Calculated properties

Be2Zn3S5 (R3m), on the lattice of Be2Zn3Se5; MN12-SX; calculated lowest direct band-gap energy E$_{dir}$ 3.090 eV
Bi2Al2Te3S3 (Pm); vdW-DF3-opt1; calculated lowest direct band-gap energy E$_{dir}$ 0.631 eV
Pb2NaCuS2F2 (P-4m2); HSE12; calculated lowest direct band-gap energy E$_{dir}$ 2.527 eV
chalcopyrite CuBS$_2$, +2.25% shear strain between [110] and [001]; WC; calculated lowest direct band-gap energy E$_{dir}$ 1.602 eV; vs expt.: unstrained CuBS2 (I-42d): band gap = 3.61 eV (powder, UV-Vis diffuse reflectance)
SrPdSb2O6 (R3); DD-PBE0; calculated lowest direct band-gap energy E$_{dir}$ 1.574 eV
Hf$_2$S$_3$Te (C2/m); HSE06+D3(BJ); calculated lowest direct band-gap energy E$_{dir}$ 0.614 eV
SnWS$_4$ (R3m); r2SCAN+rVV10; calculated lowest direct band-gap energy E$_{dir}$ 1.218 eV
AgGa2S3I (Cm); DFT-LDA; calculated lowest direct band-gap energy E$_{dir}$ 0.918 eV
GeSb6S10 (R-3m), -3% biaxial strain in the (0001) plane; r2SCAN+rVV10; calculated lowest direct band-gap energy E$_{dir}$ 0.613 eV
Rb$_2$TeCl$_4$Br$_2$ (I4/mmm), +1.6% uniaxial strain along [110]; GGA-PBEsol; calculated lowest direct band-gap energy E$_{dir}$ 2.455 eV
CuAlTe2 (I-42d), -1.5% biaxial strain in the (001) plane; HSE; calculated lowest direct band-gap energy E$_{dir}$ 2.269 eV; hole effective mass (harmonic mean over directions) 0.284 m0; strain energy E$_s$ 2.663 meV/atom; direction-averaged in-plane stress σ$_{ip}$ (positive for tension) -1.069 GPa; vs expt.: unstrained CuAlTe2 (I-42d): band gap = 2.06 eV
bismuthinite (bismuth(III) sulfide) (Pnma), at 2 GPa; HSE06+D3(BJ); calculated lowest direct band-gap energy E$_{dir}$ 1.918 eV; vs expt.: Bi2S3 (Pnma): smallest direct gap = 1.7 eV (electrodeposited film)